According to DFT-r2SCAN, AlBN2 (P3m1, trigonal) (+3% biaxial strain in the (0001) plane) has a unit-cell edge length a of 2.926 Å, a cell parameter along the c axis of 18.53 Å, a density ρ of 3.180 g/cm³, an average nearest-neighbor distance ⟨d_NN⟩ of 1.678 Å, a d_min(N–first shell) of 1.512 Å and a longest N–X distance (X = first-shell neighbor) of 1.887 Å.
According to DFT-r2SCAN, D023 Al3Hf (+2% uniaxial strain along [001]) has a DOS within ~0.2 eV of E_F of 0.246 states/eV per atom.
According to DFT-PBE, Ge2PbSe3 (P-3m1, trigonal) (+1.6% biaxial strain in the (0001) plane) has a unit-cell edge length a of 4.188 Å, a cell parameter along the c axis of 10.06 Å, a density ρ of 6.402 g/cm³, an average nearest-neighbor distance ⟨d_NN⟩ of 2.911 Å, a d_min(Se–first shell) of 2.875 Å and a longest Se–X distance (X = first-shell neighbor) of 3.083 Å.
At the DFT-r2SCAN level, HfN2Zr (P4/mmm, tetragonal) (on the lattice of ZrTiN2) shows a DOS within ~0.2 eV of E_F of 0.271 states/eV per atom and an average Fermi velocity of 11.31 10⁵ m/s.
According to SevenNet-l3i5 (machine-learned potential), AlTaN2O (C2/m) (+2.4% biaxial strain in the (001) plane) has an E_strain of 16.79 meV atom⁻¹ and a mean in-plane stress (negative in compression) of 9.004 GPa.
According to PBE+U, F6FeIn (P42nm, tetragonal) has a mean atomic volume of 14.9 Å3/atom.
At the PET-MAD-S 1.6 (machine-learned potential) level, KNbSe3 (R3m) (at 3 GPa) shows a mean atomic volume of 26.0 Å3/atom.
At the PET-MAD-S 1.6 (machine-learned potential) level, BN4Sc3 (Pm, monoclinic) shows a mean atomic volume of 12.4 Å3/atom.
At the DFT (LDA) level, rock-salt HfN (Fm-3m, cubic) shows a DOS within ~0.2 eV of E_F of 0.310 states/eV per atom and an average Fermi velocity of 10.79 10⁵ m/s.
According to DFT-PBEsol, HfO9Pb3Ti2 (Cmmm, orthorhombic) has a theoretical bandgap of 2.00 eV.
At the PBE+rVV10L level, an isolated sheet of ReS4W (+1% uniaxial strain in its plane, at right angles to a shortest lattice vector) shows a WF of 4.39 eV.
According to PET-OMAD-S (machine-learned potential), Ag2Au (P-3m1, trigonal) (remark: without LO-TO splitting) has a highest-frequency Γ mode without LO–TO splitting of 161 cm⁻¹.
At the DFT-r2SCAN level, Ba2Ca2F10Mn (C2/m, monoclinic) shows a theoretical E_g sampled on the k-grid (possibly larger than the full-zone gap, set to 0 when less than 0.1 eV) of 3.94 eV.
Experimentally, BaI2 (Pnma) has a volume of 42.18 Å³/atom (diffraction). According to PBE+D3(BJ), BaI2 (P-3m1, trigonal) has a mean atomic volume of 50.1 Å3/atom.
At the DFT-PBE level, an isolated sheet of OSn (-2% biaxial strain in its plane) shows an average nearest-neighbor distance ⟨d_NN⟩ of 2.236 Å, a distance between the outermost atomic planes of 2.405 Å, a d_min(O–first shell) of 2.236 Å and a longest O–X distance (X = first-shell neighbor) of 2.236 Å.
According to revTPSS, CHfNNb (R3m, rhombohedral) has a DOS within ~0.2 eV of E_F of 0.322 states/eV per atom and an average Fermi velocity of 6.954 10⁵ m/s.
According to optB88-vdW, AuLaNi4 (P-6m2, hexagonal) has a theoretical bandgap of 0.00 eV.
Experimentally, AgTaO3 (R3c) has a volume of 12.10 Å³/atom (diffraction). According to PET-OMat-S (machine-learned potential), AgTaO3 (Pm-3m) has a mean atomic volume of 12.8 Å3/atom.
At the DFT-PBE level, AlCu3 (P-3m1, trigonal) shows a DOS within ~0.4 eV of E_F of 0.310 states/eV per atom.
At the GFN1-xTB (tight binding) level, CSi9 (I-4m2, tetragonal) shows an isotropic shear modulus μ (Hill approximation) of 52.35 GPa, a Hill Young's modulus E_H of 134.3 GPa, an elastic stiffness coefficient c11 of 186.2 GPa, an elastic stiffness coefficient c12 of 51.62 GPa, an elastic stiffness coefficient c13 of 76.26 GPa and an elastic stiffness coefficient c33 of 148.2 GPa.
According to PET-OMat-S (machine-learned potential), AsIn3P2 (C2221, orthorhombic) has a mean atomic volume of 27.5 Å3/atom.
At the rev-vdW-DF2 level, GaIn3Se4 (P3m1, trigonal) (-0.5% biaxial strain in the (0001) plane) shows a lattice strain Δd/d_0 of the (0001) planes of 0.296 %.
According to DFT-PBE, Cr3FeSi4 (R3) (+1.2% biaxial strain in the (0001) plane) has a theoretical bandgap of 0.00 eV.
At the SCAN level, AlO6Si2 (C222, orthorhombic) shows a DOS within ~0.2 eV of E_F of 0.683 states/eV per atom.